Computed values

Crystal & Symmetry & Case & Method & Volume [Å³ per atom] & experimental value \\
\hline
Al1 Cu1 F6 & #148 & - & DFT-r2SCAN & 10.6 & - \\
Cu4Hg2SiGeS4Se4 & P1 & - & MACE-MPA-0 (machine-learned potential) & 21.9 & - \\
S1 Se5 Sn2 Zr1 & #156 & - & r2SCAN+rVV10 & 25.7 & - \\
TaNb2Co8Al & R3m & -0.5% uniaxial strain along [0001] & MACE-MPA-0 (machine-learned potential) & 12.5 & - \\
Mo1 S4 Ti1 & #187 & under biaxial strain of -1% in the (0001) plane & r2SCAN+D3(BJ) & 18.1 & - \\
Mg4Hg4S7Se & P3m1 & - & PET-OMat-S+D3(BJ) (machine-learned potential) & 24.5 & - \\
C$_{26}$H$_{10}$F$_4$S$_4$ & #14 & under 0.5 GPa pressure & rVV10 & 10.9 & C26H10F4S4 (P21/c) at ambient pressure: volume = 11.46 Å³/atom (113 K, diffraction) \\
Al4 Co3 Ru1 & #229 & - & DFT-PBEsol & 11.8 & - \\